Calculated properties

compound  space group  case  theory  remark  result  experiment
wurtzite ZnTe  P6₃mc  -  SCAN+rVV10  -  computed minimum direct band gap 1.663 eV  ZnTe (P63mc): band gap 2.3 eV (nanostructure, micro-photoluminescence of single nanowires at room temperature)
CO2  P42/mnm  at 2 GPa  SevenNet-0+D3(BJ) (machine-learned potential)  doubtful: it relaxed to a cell whose proportions differ from the given one's by over 8%  wavenumber of the lowest-lying optical phonon at the Brillouin zone centre (negative if imaginary) 101.1 cm⁻¹  -
V₆CuAg₃  Amm2  -  PET-OMat-S (machine-learned potential)  -  transverse sound velocity v_t of the polycrystalline aggregate 2.204 km s⁻¹; Debye temperature from elastic wave velocities 302.1 K  -
Zr2Ta3Nb3O12  P1  -  DFT (r2SCAN)  -  ΔE_f -2.88 eV atom⁻¹  -